With HSE06 hybrid DFT, we obtain for BaSm2Ti4O12 (space group Pm) a V/N of 12.1 Å³/atom.
With r2SCANh, we obtain for Ru2TiGe (space group Fm-3m) a calculated minimum direct band gap of 0.87 eV.
Calculations on AgBiP<sub>2</sub>Se<sub>6</sub> (space group R-3, #148) with B3LYP (remark: it relaxed far from the starting structure) yield an E<sub>form</sub> of -0.23 eV atom⁻¹.
With DFT (PBEsol), we obtain for orthorhombic germanium disulphide an E<sub>form</sub> of -0.33 eV atom⁻¹. Measurements on GeS2 (P21/c) find a formation enthalpy of -125 kJ/mol (at 298 K, by fluorine bomb calorimetry).